1. indium gallium phosphide In₅GaP₆ [#1], S_P defect (site 2 of 3), 1 in 18: r²SCAN a-axis lattice constant 5.843 Å, lattice constant b 7.125 Å, unit cell dimension c 8.302 Å, average distance from the dopant site to its 4 nearest neighbors 2.609 Å, relative change in mean atomic volume 0.996 %
2. PrMnSi [P4/nmm]: GGA-PBEsol a-axis lattice constant 3.923 Å, unit cell dimension c 6.998 Å, crystallographic density Dx 6.904 g/cm^3, average nearest-neighbor distance ⟨dNN⟩ 2.568 Å, minimum distance between any two atoms 2.374 Å [experimental value: a = 4.124 Å]
3. LuCuO2 [R-3m], Zr substituting for Lu, 1 in 7: r²SCAN a-axis lattice constant 3.436 Å, unit cell dimension c 16.92 Å, average distance from the dopant site to its 6 nearest neighbors 2.192 Å, relative change in mean atomic volume -0.352 %
4. Mg₃ZrIr₄ intermetallic [#123], Pt_Ir defect, 1 in 16: r²SCAN a-axis lattice constant 4.450 Å, unit cell dimension c 6.265 Å, average distance from the dopant site to its 8 nearest neighbors 2.739 Å, relative change in mean atomic volume 0.252 %